We ran PBE on beta-cristobalite O2Si [No. 122] (pressure: 7.5 GPa) and found that its unit-cell parameter a is 4.485 Å, its c lattice constant is 7.360 Å, its D_calc is 2.696 g/cm3, its average nearest-neighbor distance is 1.623 Å, its shortest Si–neighbor distance in the first coordination shell is 1.623 Å and its maximum first-shell Si–neighbour separation r_max is 1.623 Å. Experimentally, O2Si (phase not stated) at ambient pressure has a density of 2.65 g/cm³ (crystalline). Experimentally, O2Si (β-cristobalite, I-42d) at ambient pressure has a = 5.07, c = 7.17 Å.
When PbSnSTe [R3m] (-0.5% biaxial strain in the (0001) plane) is calculated with PBEsol, the unit-cell parameter a is 4.291 Å, the c lattice constant is 21.15 Å, the D_calc is 7.174 g/cm3, the average nearest-neighbor distance is 2.971 Å, the shortest Sn–neighbor distance in the first coordination shell is 2.897 Å and the maximum first-shell Sn–neighbour separation r_max is 3.118 Å.
When CO8Si2Sn [No. 156] (pressure: 3 GPa) is calculated with PBEsol, the unit-cell parameter a is 5.240 Å, the c lattice constant is 8.640 Å, the D_calc is 2.546 g/cm3, the average nearest-neighbor distance is 1.523 Å, the shortest O–neighbor distance in the first coordination shell is 1.360 Å and the maximum first-shell O–neighbour separation r_max is 1.604 Å.
We ran PBEsol on HfV [No. 187] (pressure: 5 GPa) and found that its unit-cell parameter a is 2.982 Å, its c lattice constant is 4.466 Å, its D_calc is 11.08 g/cm3, its average nearest-neighbor distance is 2.820 Å, its shortest V–neighbor distance in the first coordination shell is 2.820 Å and its maximum first-shell V–neighbour separation r_max is 2.982 Å.
We ran PBEsol on Mo2Ti2Si3Ge [Pm] (+0.5% biaxial strain in the (001) plane) and found that its unit-cell parameter a is 5.134 Å, its cell length b is 2.966 Å, its c lattice constant is 7.824 Å, its D_calc is 6.196 g/cm3, its average nearest-neighbor distance is 2.561 Å and its shortest Ge–neighbor distance in the first coordination shell is 2.593 Å.
When a 2D sheet of MoReS4 is calculated with PBE, the unit-cell parameter a is 3.140 Å, the cell length b is 5.560 Å, the average nearest-neighbor distance is 2.395 Å and the thickness d from the bottommost to the topmost atom is 3.272 Å.
When β-NaS [P63/mmc] (at 6 GPa) is calculated with PBE, the unit-cell parameter a is 4.302 Å, the c lattice constant is 9.574 Å, the D_calc is 2.382 g/cm3, the average nearest-neighbor distance is 2.456 Å, the shortest S–neighbor distance in the first coordination shell is 2.152 Å and the maximum first-shell S–neighbour separation r_max is 2.152 Å. Experimentally, NaS (β, Li2O2 type, P63/mmc) at ambient pressure has a density of 2.05 g/cm³. Experimentally, NaS (P63/mmc) at ambient pressure has a = 4.494, c = 10.228 Å (X-ray rotation and powder photographs).
We ran PBE on SrPbTi2O6 [Pmm2] (at 4 GPa) and found that its unit-cell parameter a is 3.909 Å, its cell length b is 7.831 Å, its c lattice constant is 4.015 Å, its D_calc is 6.574 g/cm3, its average nearest-neighbor distance is 2.036 Å and its shortest Ti–neighbor distance in the first coordination shell is 1.826 Å.
We ran PBE on BaMg4Si3 [P4/mmm] and found that its unit-cell parameter a is 4.626 Å, its c lattice constant is 8.605 Å, its D_calc is 2.875 g/cm3 and its average nearest-neighbor distance is 2.778 Å. Experimentally, it has a = 4.612 Å.
When NdO3V [No. 221] is calculated with PBEsol, the unit-cell parameter a is 3.804 Å, the D_calc is 7.338 g/cm3 and the average nearest-neighbor distance is 2.059 Å. Experimentally, it has a = 3.89 Å (diffraction). Experimentally, NdO3V (perovskite, Pnma) has a density of 6.868 g/cm³ (from unit-cell volume).
We ran PBEsol on C5Mo6 [No. 12] and found that its unit-cell parameter a is 5.305 Å, its cell length b is 9.221 Å, its c lattice constant is 5.270 Å, its D_calc is 8.694 g/cm3, its average nearest-neighbor distance is 2.071 Å and its interaxial angle β in the conventional cell is 109.6 °.
When HfNbO6Pb2 [No. 123] is calculated with PBEsol, the unit-cell parameter a is 5.761 Å, the c lattice constant is 4.075 Å, the D_calc is 9.599 g/cm3, the average nearest-neighbor distance is 2.189 Å, the shortest Hf–neighbor distance in the first coordination shell is 2.038 Å and the maximum first-shell Hf–neighbour separation r_max is 2.070 Å.
We ran PBE+D3(BJ) on BiSbSe3 [No. 160] and found that its unit-cell parameter a is 4.085 Å, its c lattice constant is 28.23 Å, its D_calc is 6.932 g/cm3, its average nearest-neighbor distance is 2.865 Å, its shortest Se–neighbor distance in the first coordination shell is 2.810 Å and its maximum first-shell Se–neighbour separation r_max is 3.058 Å.
We ran PBE+D3(BJ) on ordered MoS0.5SeTe0.5 [No. 8] and found that its unit-cell parameter a is 26.32 Å, its cell length b is 3.296 Å, its c lattice constant is 5.704 Å, its D_calc is 7.005 g/cm3, its average nearest-neighbor distance is 2.520 Å and its interaxial angle β in the conventional cell is 102.5 °.
We ran PBEsol on CuO2Zn [No. 160] and found that its unit-cell parameter a is 3.188 Å, its c lattice constant is 15.67 Å, its D_calc is 5.814 g/cm3, its average nearest-neighbor distance is 1.938 Å and its smallest separation between any copper atom and another atom is 1.931 Å.
We ran r2SCAN on ordered Sn0.25Ge0.5Si0.25O2 [No. 44] (pressure: 4 GPa) and found that its unit-cell parameter a is 6.200 Å, its cell length b is 6.314 Å, its c lattice constant is 5.818 Å, its D_calc is 6.125 g/cm3 and its average nearest-neighbor distance is 1.835 Å.
When kieserite (H2MgO5S) is calculated with PBEsol, the unit-cell parameter a is 6.680 Å, the cell length b is 7.897 Å, the c lattice constant is 7.532 Å, the D_calc is 2.570 g/cm3, the average nearest-neighbor distance is 1.385 Å and the interaxial angle β in the conventional cell is 115.8 °. In the lab, H2MgO5S (C2/c) shows a = 6.915, b = 7.628, c = 7.643 Å (monoclinic kieserite type (alpha), single crystal, 293 K, C2/c setting, single-crystal XRD, on the paper's own axes) and a density of 2.571 g/cm³ (kieserite, specific gravity).
We ran PBE+D3(BJ) on MgO2Sn [No. 99] (pressure: 4 GPa) and found that its unit-cell parameter a is 3.830 Å, its c lattice constant is 4.111 Å, its D_calc is 4.819 g/cm3, its average nearest-neighbor distance is 2.045 Å, its shortest Sn–neighbor distance in the first coordination shell is 2.198 Å and its maximum first-shell Sn–neighbour separation r_max is 2.198 Å.
We ran PBE+D3(BJ) on alpha-BrHfN and found that its unit-cell parameter a is 3.553 Å, its cell length b is 4.104 Å, its c lattice constant is 8.624 Å, its D_calc is 7.194 g/cm3, its average nearest-neighbor distance is 2.326 Å and its shortest Hf–neighbor distance in the first coordination shell is 2.124 Å. In the lab, BrHfN (Pmmn) shows a = 3.561, b = 4.117, c = 8.644 Å (diffraction, on the paper's own axes).
When HfC [P63/mmc] is calculated with PBE, the unit-cell parameter a is 3.263 Å, the c lattice constant is 5.758 Å, the D_calc is 11.92 g/cm3 and the average nearest-neighbor distance is 2.371 Å. As measured, HfC (face-centred cubic, Fm-3m) has a density of 12.7 g/cm³ (theoretical density).
We ran PBEsol on NiAs-type MoN and found that its unit-cell parameter a is 2.830 Å, its c lattice constant is 5.647 Å, its D_calc is 9.320 g/cm3 and its average nearest-neighbor distance is 2.160 Å. In experiments on MoN (hexagonal), the density is 9.18 g/cm³ (theoretical density).
When MoSeTe [P21/m] (+1.6% biaxial strain in the (001) plane) is calculated with PBE+D3(BJ), the unit-cell parameter a is 6.390 Å, the cell length b is 3.337 Å, the c lattice constant is 12.84 Å, the D_calc is 7.448 g/cm3, the average nearest-neighbor distance is 2.608 Å and the shortest Mo–neighbor distance in the first coordination shell is 2.501 Å.
We ran PBE on InLiNiZr2 [No. 65] and found that its unit-cell parameter a is 10.13 Å, its cell length b is 10.43 Å, its c lattice constant is 3.505 Å, its D_calc is 6.512 g/cm3 and its average nearest-neighbor distance is 2.639 Å.
We ran r2SCAN on Ni3Sn2Bi2 [C2/m] (+3% biaxial strain in the (001) plane) and found that its unit-cell parameter a is 12.86 Å, its cell length b is 4.227 Å, its c lattice constant is 5.370 Å, its D_calc is 9.906 g/cm3, its average nearest-neighbor distance is 2.685 Å and its shortest Sn–neighbor distance in the first coordination shell is 2.673 Å.
When cubic Laves phase CaRh2 (pressure: 7.5 GPa) is calculated with PBE, the unit-cell parameter a is 7.430 Å, the D_calc is 7.963 g/cm3, the average nearest-neighbor distance is 2.778 Å, the shortest Rh–neighbor distance in the first coordination shell is 2.627 Å, the maximum first-shell Rh–neighbour separation r_max is 2.627 Å and the volume change is -5.189 %. When CaRh2 (Fd-3m) at ambient pressure is measured, a = 7.525 Å (experimental value quoted from Wood and Compton).
When β-Sn is calculated with PBEsol, the unit-cell parameter a is 5.824 Å, the c lattice constant is 3.166 Å, the D_calc is 7.344 g/cm3 and the average nearest-neighbor distance is 3.017 Å. Measurements on Sn (I41/amd) find a = 5.832, c = 3.182 Å (tetragonal, powder, 298 K, X-ray diffraction) and a density of 7.3 g/cm³ (white tin (β, body-centred tetragonal)).
When HfMoN2 [P-3m1] (-3% biaxial strain in the (0001) plane) is calculated with PBE, the unit-cell parameter a is 2.872 Å, the c lattice constant is 5.884 Å, the D_calc is 11.95 g/cm3, the average nearest-neighbor distance is 2.200 Å, the shortest Hf–neighbor distance in the first coordination shell is 2.250 Å and the maximum first-shell Hf–neighbour separation r_max is 2.250 Å.
We ran PBE on Cd3MnY10 [No. 194] and found that its unit-cell parameter a is 9.572 Å and its c lattice constant is 9.909 Å.
We ran rVV10 on Sn3SiC2 [P3m1] (at 8 GPa) and found that its unit-cell parameter a is 3.216 Å, its c lattice constant is 11.84 Å, its D_calc is 6.391 g/cm3, its average nearest-neighbor distance is 2.116 Å, its shortest Si–neighbor distance in the first coordination shell is 1.988 Å and its maximum first-shell Si–neighbour separation r_max is 1.988 Å.
When cubic perovskite PbSnO3 [Pm-3m] (at 9 GPa) is calculated with PBEsol, the unit-cell parameter a is 4.009 Å, the D_calc is 9.636 g/cm3, the average nearest-neighbor distance is 2.171 Å, the shortest Sn–neighbor distance in the first coordination shell is 2.005 Å, the maximum first-shell Sn–neighbour separation r_max is 2.005 Å and the volume change is -4.793 %. In the lab, PbSnO3 (phase not stated) at ambient pressure shows a density of 8.1 g/cm³.
When C7GeSi7Sn [No. 156] is calculated with PBEsol, the unit-cell parameter a is 3.185 Å, the c lattice constant is 21.77 Å, the D_calc is 4.098 g/cm3, the average nearest-neighbor distance is 1.929 Å, the shortest C–neighbor distance in the first coordination shell is 1.836 Å and the maximum first-shell C–neighbour separation r_max is 2.060 Å.
When CdFe4Mn3O12 [No. 12] is calculated with PBE+U, the unit-cell parameter a is 10.65 Å, the cell length b is 7.457 Å, the c lattice constant is 7.528 Å and the interaxial angle β in the conventional cell is 134.9 °.